Calculated properties

[HSEsol] Zr5Ti5Ge6 in Amm2, #38, neutral antisite Ge on the Ti sublattice (Ge(Ti)) (8-fold site), 32-atom cell: D(E) averaged from about 0.4 eV below to about 0.4 eV above EF = 0.414 states/eV per atom
[PET-OMat-S (machine-learned potential)] TiHg in P4/mmm, #123: cell volume per atom = 19 Å³/atom [experiment: volume = 18.29 Å³/atom (diffraction)]